Crystal  Symmetry  Theory  Mean atomic volume [Å³/atom]  lab value
IrAs3  Im-3  DFT-r2SCAN  19.3  volume 18.97 Å³/atom (diffraction)
MnTaO4  I4_1md  DFT-r2SCAN  11.1  -